Computed values

Compound; Space group; Case; Functional; Remark; Result; expt.
rhombohedral HfZrCSi; R3m, #160; with the lattice vectors of HfTaCSi; DFT (r2SCAN); -; "density of states within about 0.2 eV of the Fermi level 0.296 states/eV per atom; mean Fermi velocity 6.580 10⁵ m/s"; -
hexagonal SrHoNi4C7; P63mc, #186; -; DFT (PBE); -; "lattice constant a 5.585 Å; lattice constant c 11.31 Å"; -
orthorhombic Mg2MnSe3; Imm2, #44; under 4 GPa pressure; hybrid DFT (HSE06); -; theoretical band gap 2.82 eV; -
cubic MnIrCoPb; F-43m, #216; -; HSE12s; -; volume 16.3 Å³ per atom; -
purple plague (gold dialuminide); Fm-3m, #225; -2% biaxial strain parallel to (111); DFT (r2SCAN); -; "density of states within about 0.2 eV of the Fermi level 0.285 states/eV per atom; mean Fermi velocity 11.01 10⁵ m/s; energy relative to the unstrained cell 8.560 meV/atom; mean in-plane stress, positive in tension -4.006 GPa"; -
CaTe2O5; C2/c; -; MS1; doubtful; hole mass (harmonic mean over directions) 1.903 m_e; -
tetragonal Co5PtCu; I4mm, #107; +1.5% [110]/[001] shear strain; DFT (r2SCAN); -; "density of states within about 0.2 eV of the Fermi level 0.674 states/eV per atom; spin polarisation near the Fermi level -58.22 %; largest spin moment on one atom 2.060 μB; energy relative to the unstrained cell 1.112 meV/atom; shear stress 2.022 GPa"; -
trigonal LaHfBiO6; P312, #149; -; DFT (PBEsol); -; bulk modulus 125 GPa; -
PtNi4; I4/m; +2.4% biaxial strain in the (001) plane; BLYP; -; theoretical band gap 0.00 eV; -
In3Ga2Bi5; P4/mmm; -; SCAN+rVV10; doubtful; density of states within about 0.2 eV of the Fermi level 0.479 states/eV per atom; -
ilmenite lithium metaniobate; -; uniaxial strain ε = +0.75% along [1-100]; DFT (PBEsol); doubtful; mean electron effective mass 2.32 electron masses; -
triclinic KSeO4; P-1, #2; uniaxial strain ε = +1.5% along [100]; DFT (r2SCAN); -; mean electron effective mass 1.66 electron masses; -
tetragonal KCd2InS4; I-42m, #121; -; hybrid DFT (HSE06); -; volume 27.8 Å³ per atom; -
monoclinic Y6ScInN8; P2/m, #10; -1% biaxial strain parallel to (100); WC; -; theoretical smallest direct gap 0.411 eV; -
tetragonal Ta8CoPd3; P4/mmm, #123; -; MACE-MPA-0 (machine-learned potential); -; lowest optical phonon at the zone centre (negative if imaginary) 23.83 cm⁻¹; -
cubic NaVBr6; F-43m, #216; -; GW (G₀W₀@r2SCAN); -; "onset of strong absorption (10 per μm) 2.058 eV; reflectance at 589 nm 37.80 %; refractive index at 589 nm 4.079; extinction coefficient at 589 nm 0.659; refractive index at 193 nm 1.578; extinction coefficient at 193 nm 1.180"; -
triclinic C9H6AuClN3PS3; P-1, #2; under 2 GPa pressure; BLYP+D3(BJ); -; hole mass (harmonic mean over directions) 1.916 m_e; -
ilmenite-type nickel titanium trioxide; -; -; hybrid DFT (HSE06); -; formation energy -2.58 eV per atom; formation enthalpy = -1202 kJ/mol (298 K, Kubaschewski's thermochemical tables)
monoclinic Cs2BaZn2Se4; C2/m, #12; -; BEEF-vdW; -; elastic Debye temperature 155.0 K; -
trigonal HfW2O8 (hafnium tungstate); P-3m1, #164; +1% biaxial strain parallel to (0001); HSE06+BSE; -; "binding energy of the lowest direct exciton 1.328 eV; energy of the lowest bright exciton 3.962 eV; refractive index at 589 nm with excitons 2.044"; -
orthorhombic ordered Ta2.5Nb2.5Mn; Pmm2, #25; Pmm2-type order, 52% pairs of dissimilar atoms; DFT (PBEsol); -; formation energy -0.01 eV per atom; -
PtRhNiAl3; P4mm; +2.4% uniaxial strain along [110]; SevenNet-l3i5 (machine-learned potential); -; "energy relative to the unstrained cell 1.966 meV/atom; uniaxial stress, positive in tension 2.042 GPa"; -
rhombohedral SrCaS2O8; R-3, #148; uniaxial strain ε = +0.8% along [0001]; HSE06+BSE; -; "binding energy of the lowest direct exciton 1.141 eV; refractive index at 589 nm with excitons 1.708"; -
rhombohedral HgBe4SSe4; R3m, #160; -; DFT (r2SCAN); -; hole mass (harmonic mean over directions) 0.501 m_e; -
tetragonal PtAg3; I4/mmm, #139; -; PET-OMAD-S (machine-learned potential); -; bulk modulus 143 GPa; -
orthorhombic TiRuNi3In3; Amm2, #38; -; DFT (PBEsol); -; theoretical band gap 0.00 eV; -
paraelectric barium aluminum oxide; -; -2.4% biaxial strain parallel to (0001); DFT (PBEsol); doubtful; hole mass (harmonic mean over directions) 1.539 m_e; -
orthorhombic Li4CoN2; Immm, #71; -; hybrid DFT (HSE06); -; lowest optical phonon at the zone centre (negative if imaginary) 154.8 cm⁻¹; -
monoclinic ZrW2NbC4; C2/m, #12; -; RPA@r2SCAN; doubtful: the cells may differ in a second way, such as a distortion that only some of them made, so their differences needn't come from the stated change; formation energy -0.39 eV per atom; -
hexagonal NbPtGa; P-62m, #189; -; DFT (PBEsol); -; formation energy -0.54 eV per atom; -
Pt3Au2Ga2; R-3m; -; HISS; -; bulk modulus 162 GPa; -
cubic WAg; Pm-3m, #221; under 12 GPa pressure; EAM (force field); -; volume 15.8 Å³ per atom; -